compound  symmetry  case  method  remark  result  observed
In2MgZnSi2N6  P1  superlattice, 2/2 stacking  r²SCAN  doubtful  hole effective mass (harmonic mean over directions) 0.954 m0  -
GaSe  -  2D sheet  r²SCAN  -  calculated electronic band gap 2.6 eV  -
ordered InSe0.5S0.5  -  2D sheet, 180°-twisted bilayer, S-on-In stacking  BLYP+D3(BJ)  doubtful  ionization potential 5.4 eV  -
InS  -  2D sheet, two monolayers in the same orientation, sulfur above indium  PBE+D3(BJ)  -  calculated electronic band gap 1.4 eV  -
Be2YNbSi2  P-3m1  -  optB88-vdW  -  average DOS within approximately ±0.4 eV of the Fermi level 0.248 states/eV per atom  -
HfZrS2SeTe  Pm  superlattice, 2/2 stacking  r²SCAN  -  average DOS within approximately ±0.4 eV of the Fermi level 0.165 states/eV per atom  -
La2BiO2  I4/mmm  -  MACE-MPA-0 (machine-learned potential)  -  E_f -2.8 eV per atom  -
AgAuTl2O4  P-6m2  -  GGA-PBEsol  -  E_f -0.5 eV per atom  -
TaTiB4  P6/mmm  superlattice, 2/2 stacking  GGA-PBEsol  -  density 8.641 g/cm3; average nearest-neighbour interatomic distance 1.971 Å; unit-cell edge length a 3.060 Å; c 12.90 Å; avg. distance from Ti to its 12 NNs 2.362 Å; avg. distance from Ta to its 12 NNs 2.421 Å  -
Al4PAs2Sb  Amm2  -  WC  -  calculated electronic band gap 0.6 eV  -
CoNiSi2Ge2  P4mm  superlattice, 1/1 stacking  GGA-PBE  -  V/N 14 Å^3/atom  -
ferroelectric LiNbO3  -  -  GGA-PBEsol  -  unit-cell edge length a 5.133 Å; c 13.81 Å; density 4.673 g/cm3; average nearest-neighbour interatomic distance 1.917 Å; avg. distance from Nb to its 6 NNs 1.997 Å  a = 5.151, c = 13.867 Å (powder XRD of ground crystal), density 4.7 g/cm³ (point group 3m, single crystal)
wolframite-type ScTaO4  P2/c  -  MACE-MPA-0 (machine-learned potential)  -  E_f -3.4 eV per atom  -
CoO2  -  2D sheet  r2SCAN+D3(BJ)  -  unit-cell edge length a 2.777 Å; average nearest-neighbour interatomic distance 1.857 Å; z_max − z_min of the atomic positions 1.873 Å  -
CsCuS2  Cmcm  -  GGA-PBEsol  -  hole effective mass (harmonic mean over directions) 2.123 m0  -
Sc2NbVSi4  Pm  2 + 2 superlattice  GGA-PBE  -  avg. distance from V to its 7 NNs 2.595 Å; avg. distance from Nb to its 7 NNs 2.675 Å  -